Computed values

Q: What does HSEsol give for Ga2SbP in P-4m2?
A: The mean atomic volume is 23.7 Å³ per atom.

Task: estimate the r²SCAN result for Ca6RuO8 in Fm-3m.
Answer: mean atomic volume 14.0 Å³ per atom

Task: estimate the r²SCAN result for Ho5NiPb3 in P63/mcm.
Answer: mean atomic volume 26.3 Å³ per atom

Q: What does r²SCAN give for tetragonal Nb2AuAl3 in #123?
A: The mean atomic volume is 16.5 Å³ per atom.

Q: What does r²SCAN+rVV10 give for tetragonal Na2[B(OH)4]Cl in #129?
A: The mean atomic volume is 10.2 Å³ per atom.
As measured, Na2[B(OH)4]Cl (P4/nmm) has a volume of 10.64 Å³/atom (diffraction).

Q: What does HSE06 give for orthorhombic Ca2GeO4 in #62?
A: The mean atomic volume is 14.5 Å³ per atom.
In the lab, it shows a volume of 14.46 Å³/atom (295 K, diffraction).

Q: What does r²SCAN give for Sc7Co2Te2 in Imm2?
A: The mean atomic volume is 21.3 Å³ per atom.

Task: estimate the r²SCAN result for tetragonal TaMn2Pt9 in #123.
Answer: mean atomic volume 15.2 Å³ per atom

Task: estimate the r²SCANh result for tetragonal AgZn2GaSe4 in #121.
Answer: mean atomic volume 23.7 Å³ per atom

Task: estimate the r²SCAN result for cubic SrSc2Se4 in #227.
Answer: mean atomic volume 28.9 Å³ per atom

Q: What does HSE06 give for tetragonal Ca3Ga2Sn2SiO12 in #142?
A: The mean atomic volume is 12.2 Å³ per atom.

Task: estimate the r²SCAN+rVV10 result for cubic ordered Mg0.5Zn0.5Ag in #225.
Answer: mean atomic volume 16.3 Å³ per atom
In experiments on it, the volume is 16.78 Å³/atom (diffraction).

Task: estimate the r²SCAN result for monoclinic Th2Mo2C3 in #12.
Answer: mean atomic volume 16.0 Å³ per atom

Q: What does r²SCAN give for orthorhombic Sc2Hf3Ge4 in #62?
A: The mean atomic volume is 19.2 Å³ per atom.

Q: What does r²SCAN give for full-Heusler Co2FeGa?
A: The mean atomic volume is 11.4 Å³ per atom.
Experimentally, it has a volume of 11.80 Å³/atom (diffraction).

Q: What does r²SCAN+U give for orthorhombic CaNiCrO(PO4)2 in #62?
A: The mean atomic volume is 11.8 Å³ per atom.

Task: estimate the HSE06 result for rhombohedral RbZn4P3 in #166.
Answer: mean atomic volume 21.0 Å³ per atom
When RbZn4P3 (P4/mmm) is measured, the volume is 20.74 Å³/atom (200 K, diffraction).

Q: What does r²SCAN give for orthorhombic CaMgO2 in #59?
A: The mean atomic volume is 11.6 Å³ per atom.

Task: estimate the r²SCAN result for orthorhombic La3GaO6 in #36.
Answer: mean atomic volume 15.8 Å³ per atom

Q: What does r²SCAN give for monoclinic Sc5NbN6 in #12?
A: The mean atomic volume is 11.1 Å³ per atom.

Task: estimate the r²SCAN result for orthorhombic Sr3Bi2O in #63.
Answer: mean atomic volume 31.1 Å³ per atom

Q: What does r²SCAN give for rhombohedral Y2SnSe in #166?
A: The mean atomic volume is 27.4 Å³ per atom.

Q: What does LDA give for monoclinic K2ZrGe2O7 in #15?
A: The mean atomic volume is 13.8 Å³ per atom.
When it is measured, the volume is 14.42 Å³/atom (diffraction).

Task: estimate the vdW-DF-cx result for stannite CuZn2InS4.
Answer: mean atomic volume 20.2 Å³ per atom